DFT results

Ba2Pd4AuSn3 (P-4m2), neutral Sn vacancy (4-fold site), 40-atom cell
functional: HSE06
electronic density of states near the Fermi level (within about 0.4 eV): 0.408 states/eV per atom

K2NiF4-type Ba2O4Sn
functional: DD-PBE0
calculated widest band gap in the vicinity of the Fermi level: 5.110 eV
calculated energy gap between occupied and unoccupied states: 5.110 eV

rhombohedral Al4NiRh2(0001) (No. 166), 20.0 Å film
functional: HISS
workfunction: 4.4 eV

tetragonal ordered Ta7W0.5Mo0.5 (No. 123), neutral vacant Ta site (VTa) (site 4 of 5), 32-atom cell
functional: r²SCAN
electronic density of states near the Fermi level (within about 0.4 eV): 1.103 states/eV per atom

orthorhombic AsCdGeP (No. 24)
functional: PBEsol
enthalpy of formation: -0.1 eV per atom

tetragonal Cu4P2Y(001) (No. 136), 7.5 Å film
functional: HISS
workfunction: 3.6 eV

orthorhombic Ga12S2Sb6Sn3Te (No. 42)
functional: PBEsol
remark: doubtful: the smearing may have much effect on the result
Voigt–Reuss–Hill shear modulus: 23.68 GPa
polycrystalline Young's modulus (Hill): 60.92 GPa

orthorhombic AuCu3 (No. 47), neutral vacant Cu site (VCu) (next to 2 Au and 10 Cu), 32-atom cell, Au-rich
functional: PBEsol
defect formation enthalpy ΔH_f: 1.2 eV

CuPtSb (Cmce), (001) surface, 12.9 Å film
functional: r2SCAN+D3(BJ)
electronic density of states near the Fermi level (within about 0.2 eV): 0.487 states/eV per atom

orthorhombic HgNaO4P (No. 63)
functional: r2SCANh
calculated widest band gap in the vicinity of the Fermi level: 3.093 eV
calculated energy gap between occupied and unoccupied states: 3.093 eV

orthorhombic In2NiY(001) (No. 63), 14.5 Å film
functional: HSE06
remark: doubtful: it includes the strain energy of another functional's geometry
surface energy: 1.4 J/m²

hexagonal MgPtSc(10-10) (No. 189), 18.4 Å film
functional: r²SCAN
surface energy: 1.3 J/m²

Ir3Zn7 (C2/m), (100) surface, 20.0 Å film
functional: LDA
workfunction: 4.3 eV

orthorhombic B4Ta3 (No. 71), Nb-for-Ta substitution (NbTa) (12-fold site), 1 in 15
functional: TM
remark: doubtful: it includes the strain energy of another functional's geometry
ΔE_sub: -0.2 eV

BaMg2Si2 (I4/mmm)
functional: r²SCAN
electronic density of states near the Fermi level (within about 0.2 eV): 0.170 states/eV per atom

cubic ClCs4F3 (No. 221)
functional: PBEsol
remark: doubtful: the cell and its end members may not have kept one structure
energy relative to the composition-weighted average of CsF and CsCl in their Fm-3m forms: 86.17 meV/atom

tetragonal Ni2SnY2(100) (No. 127), 7.3 Å film
functional: r²SCAN
average nearest-neighbor distance ⟨d_NN⟩: 2.625 angstrom
separation of the film's two opposite outermost atomic planes: 5.984 angstrom
shortest interatomic distance d_min: 2.439 angstrom

tetragonal Ta5W(110) (No. 123), 9.2 Å film
functional: r2SCAN+SOC
surface energy: 2.7 J/m²

tetragonal Ca2GaGe4Zn3 (No. 115), neutral antisite Zn on the Ge sublattice (ZnGe) (site 3 of 3), 30-atom cell
functional: optPBE-vdW
electronic density of states near the Fermi level (within about 0.4 eV): 0.284 states/eV per atom

rhombohedral Ba3O8V2 (No. 166), Zr-for-Ba substitution (Zr_Ba) (6-fold site), 16.7% Zr
functional: MS1
remark: doubtful: the cells may differ in a second way, such as a distortion that only some of them made, so their differences needn't come from the stated change
maximum site-projected spin moment: 1.820 μ_B

tetragonal In3La5(100) (No. 140), 12.7 Å film
functional: vdW-DF-C09
workfunction: 2.6 eV

tetragonal CuO (No. 131), Te-for-Cu substitution (TeCu), 1 in 16
functional: HSE06
ΔE_sub: 0.5 eV

double perovskite O6Sr2TaY(010), 8.8 Å film
functional: HISS+SOC
calculated min. direct gap: 5.521 eV
lab value: bulk O6Sr2TaY (P21/c): optical gap 4.7 eV (at room temperature, from the onset of optical absorption)

hexagonal AsCaCu(10-10) (No. 189), 17.5 Å film
functional: MS1
remark: doubtful: it includes the strain energy of another functional's geometry
surface energy: 0.9 J/m²

tetragonal Au2InNi (No. 123), neutral vacant Ni site (VNi), 32-atom cell
functional: PBEsol
electronic density of states near the Fermi level (within about 0.4 eV): 0.453 states/eV per atom

orthorhombic CdGd3Pd3Sn2 (No. 38)
functional: PBEsol
ρ_calc: 9.830 g/cm3
average nearest-neighbor distance ⟨d_NN⟩: 2.847 angstrom
a: 3.937 angstrom
b: 13.00 angstrom
length of lattice vector c: 7.530 angstrom
average distance between Sn and its 4 nearest neighbours: 2.774 angstrom

PdTi, (100) thin film, about 11 Å thick, with Ni for the outermost Pd
functional: r²SCAN
electronic density of states near the Fermi level (within about 0.2 eV): 1.121 states/eV per atom

tetragonal Br2Cl4Rb2V(101) (No. 139), 11.5 Å film
functional: mBEEF
electron affinity χ: 5.7 eV

Mn3Sb, (111) thin film, about 9 Å thick, with Ni for the outermost Mn
functional: HSE06
remark: doubtful
workfunction: 4.5 eV

tetragonal As2GeMg (No. 122), Ru-for-Mg substitution (RuMg), 1 in 10
functional: SCAN+rVV10
calculated widest band gap in the vicinity of the Fermi level: 0.535 eV
calculated energy gap between occupied and unoccupied states: 0.000 eV

wurtzite-derived Mg2N3P, Au-for-P substitution (AuP), 1 in 6
functional: AM05
remark: doubtful: the moment doesn't fit the electron count, so bands are partly filled on this k-mesh
total spin magnetic moment of the cell: 1.846 μ_B
maximum site-projected spin moment: 0.300 μ_B

monoclinic CaO4W (No. 15), Zr-for-Ca substitution (ZrCa), 1 in 4
functional: AM05
remark: doubtful: the moment doesn't fit the electron count, so bands are partly filled on this k-mesh
total spin magnetic moment of the cell: 1.114 μ_B
maximum site-projected spin moment: 0.686 μ_B